Computed values

* hexagonal WMoCo6 (P-6m2), +1.6% biaxial strain in the (11-20) plane: PET-OMat-S (machine-learned potential) energy relative to the unstrained cell 8.196 meV/atom, mean in-plane stress, positive in tension 6.994 GPa
* rhombohedral Li2TaNbO6 (R-3), -1.2% biaxial strain in the (0001) plane: DFT-PBEsol computed band gap 2.89 eV
* hexagonal WS2 (P63/mmc), +2.4% uniaxial strain along [11-20]: GFN1-xTB (tight binding) volume 17.3 Å³ per atom [experiment: unstrained WS2 (P63/mmc): volume 17.68 Å³/atom (diffraction)]
* monoclinic PdNiGe2 (P21/m), +1% biaxial strain in the (001) plane: DFT-PBEsol longest distance from Ni to its first shell of neighbours 2.913 Å, strain normal to the (001) plane -1.212 %